Calculated properties

With SOGGA, we obtain for In6Al2Sb3As5 [R3m] (at 2 GPa) a V/N of 27.9 Å3/atom. Calculations on VWZn [P3m1] with SevenNet-0 (machine-learned potential) yield a V/N of 14.7 Å3/atom. Calculations on Li5Ir6Al [Immm] with hybrid DFT (HSE06) yield a V/N of 12.0 Å3/atom. With DFT (r2SCAN), we obtain for A15 V3Sn [Pm-3n] (-1% biaxial strain in the (111) plane) a V/N of 15.0 Å3/atom. When unstrained V3Sn (Pm-3n) is measured, the volume is 15.39 Å³/atom (diffraction). With DFT-PBEsol, we obtain for NaYIn2Br6 [R3] a V/N of 33.4 Å3/atom. With hybrid DFT (HSE06), we obtain for CaSe2 [Pnnm] a V/N of 29.3 Å3/atom. With DFT (r2SCAN), we obtain for MgHg2Hf3Ti3Ag3 [Cmm2] (-0.5% uniaxial strain along [010]) a V/N of 19.1 Å3/atom. With DFT-PBEsol, we obtain for SrPt2B2 [Fddd] a V/N of 15.8 Å3/atom.